compound  space group  functional  remark  result  experiment
La2NH3  P42/mcm  HSEsol  -  magnetic moment 0.00 μB/atom  -
cubic Laves phase Fe2Sc  -  r2SCAN  -  mean atomic volume 14.5 Å^3/atom  volume 14.53 Å³/atom (diffraction)
trigonal GaInSrAs2  P-3m1  r2SCAN+rVV10  -  mean atomic volume 26.1 Å^3/atom  -
tetragonal ordered Mg0.5Zn0.5S  I-42d  r2SCAN+rVV10  -  theoretical density 3.06 g/cm³; E_compound − E_competing phases 42 meV atom⁻¹; cohesive energy (E_coh) 3.71 eV per atom  -
cubic YRbCs2F6  Fm-3m  r2SCAN  -  mean atomic volume 22.5 Å^3/atom  volume 22.29 Å³/atom (diffraction)
tetragonal FeBa2KO3  P4mm  r2SCAN  the magnetic order is undecided  highest magnetic moment on any atom 2.49 μB; magnetic polarization J 0.24 T; abs(P(E_F)) 100 %; min(E_non-FM) − E_FM 0.0 meV per magnetic atom  -
cubic Rb2GeF6  -  r2SCAN  -  ε_elec from r2SCAN 1.95  -
Li2LaPt2As2  R-3m  r2SCAN  -  theoretical density 9.01 g/cm³; cohesive energy (E_coh) 4.51 eV per atom; D(E_F) 0.184 per eV per atom  -
tetragonal Ni4KTe2Se  P4/mmm  r2SCAN  -  mean atomic volume 20.1 Å^3/atom  -
tetragonal TcNbPbKO6  P4/nmm  r2SCAN  -  formation enthalpy -2.15 eV per atom  -
monoclinic MnNaHS  Cc  r2SCAN+rVV10  -  highest magnetic moment on any atom 3.44 μB; magnetic polarization J 0.00 T; min(E_non-FM) − E_FM -173.5 meV per magnetic atom  -
rhombohedral ordered Cs0.5Rb0.5At  R-3m  derived from r2SCAN and from the RPA on the volume (on PBEsol's orbitals)  -  relative contraction on going to the RPA 4.2 %  -
orthorhombic MgBaGeSe4  Ama2  HSE06  -  theoretical bandgap 2.70 eV  -
orthorhombic PbCdIrBa5  Fmmm  r2SCAN  -  mean atomic volume 40.0 Å^3/atom  -
orthorhombic BiCa2O4  Pbam  r2SCAN  -  mean atomic volume 14.3 Å^3/atom  -
monoclinic Re2AsO6  C2/c  r2SCAN  -  magnetic moment 0.00 μB/atom  -